DFT results

crystal & symmetry & method & remark & result & observed \\
\hline
beta-lead fluoride & - & DFT (PBEsol) & - & formation energy -2.33 eV per atom & formation enthalpy = -676.13 kJ/mol, or -2.3359 eV/atom (beta) \\
hexagonal LuCo$_3$B$_2$ & P6/mmm, No. 191 & LAK & - & lattice constant a 5.051 Å; lattice constant c 2.977 Å & a = 4.959, c = 3.035 Å (diffraction) \\
BiCu3S3 & P212121 & rev-vdW-DF2 & without LO-TO splitting & highest zone-center phonon 345 cm⁻¹ & BiCu3S3 (P212121): highest zone-centre phonon = 331 cm⁻¹ (film, Raman) \\
triclinic thallium antimony sulfide & - & PBE0 & - & electronic permittivity 7.30 & electronic permittivity = 10.732 (300 K, refractive index dispersion) \\
monoclinic Bi$_3$O$_4$Cl & C2/c, No. 15 & rVV10 & - & formation energy -1.42 eV per atom & - \\
1T-titanium disulfide & P$\bar{3}$m1, No. 164 & r2SCANh & - & lattice constant a 3.425 Å; lattice constant c 5.990 Å & a = 3.408, c = 5.701 Å (CdI2 type) \\
rhombohedral LaIr$_3$ & R$\bar{3}$m, No. 166 & r2SCAN meta-GGA & - & lattice constant a 5.388 Å; lattice constant c 26.555 Å & a = 5.32, c = 26.34 Å (rhombohedral PuNi3 type, hexagonal setting, diffraction) \\
trigonal Mn$_2$ZnAs$_2$ & P$\bar{3}$m1, No. 164 & vdW-DF-cx & in its own antiferromagnetic order & magnetic moment 0.00 μB per atom & - \\
K4Ge(P2S6)2 & C2/c & DFT (PBE) & - & lattice constant a 12.738 Å; lattice constant b 8.148 Å; lattice constant c 23.767 Å; cell angle β 101.34 degrees & - \\
tetragonal LiYF$_4$ (YLF) & I4$_1$/a, No. 88 & r2SCAN+D4 & the highest of several in any direction & LO phonon at Γ 592 cm⁻¹ & - \\
cubic K (potassium) & Im$\bar{3}$m, No. 229 & PBEsol, Reuss's bound at 300 K, on the crystal relaxed again in that & - & bulk modulus 3 GPa & bulk modulus = 3.1 GPa (bcc, 298 K) \\
Cs2SO4 & Pnma & DFT-LDA & the highest polar mode's & TO phonon at Γ 1137 cm⁻¹ & - \\
α-ThSi2-type lanthanum disilicide & - & PBE0 & - & formation energy -0.71 eV per atom & formation enthalpy = -44.4 kcal/mol (298 K) \\
monoclinic cerium phosphate & - & AM05 & - & lattice constant a 6.432 Å; lattice constant b 7.022 Å; lattice constant c 8.184 Å; cell angle β 125.98 degrees & b = 7.016 Å (diffraction, on the paper's own axes) \\
pyrochlore Y2Ti2O7 & Fd-3m & optB86b-vdW & - & elastic constant C33 345 GPa; elastic constant C44 100 GPa; elastic constant C66 100 GPa & C44 = 97.2 GPa (at room temperature, by resonant ultrasound spectroscopy, on a single crystal) \\
tetragonal CeC2 & I4/mmm & MACE-MPA-0 (a learned potential that was trained on PBE), at its own relaxed structure and not DFT's & - & formation energy -0.15 eV per atom & formation enthalpy = -97.1 kJ/mol (tetragonal, 298 K) \\
barium-I & - & MS2 & - & elastic constant C33 11.7 GPa; elastic constant C44 10.1 GPa; elastic constant C66 10.1 GPa & C44 = 9.5 GPa (single crystal) \\
fersmite (calcium metaniobate) & - & r2SCAN0 & - & calculated least direct gap 6.63 eV & - \\
cubic OsTe$_2$ (osmium ditelluride) & Pa$\bar{3}$, No. 205 & r2SCAN+rVV10 & - & lattice constant a 6.419 Å & a = 6.37 Å (C2 (pyrite type)) \\
famatinite-type Cu$_3$SbSe$_4$ & - & DFT (PBE) & - & bulk modulus 58 GPa & - \\
rutile-type nickel fluoride & - & HSE06 hybrid DFT & - & calculated band gap 5.97 eV & band gap = 9.0 eV \\
omeiite (OsAs$_2$) & - & revPBE & - & formation energy -0.15 eV per atom & - \\
pyrite-type ruthenium diselenide & - & r2SCAN0 & - & volume 17.4 Å³ per atom & volume = 17.41 Å³/atom (diffraction) \\
Sn2Ta2O7 & Fd-3m & vdW-DF2 & - & formation energy -2.56 eV per atom & - \\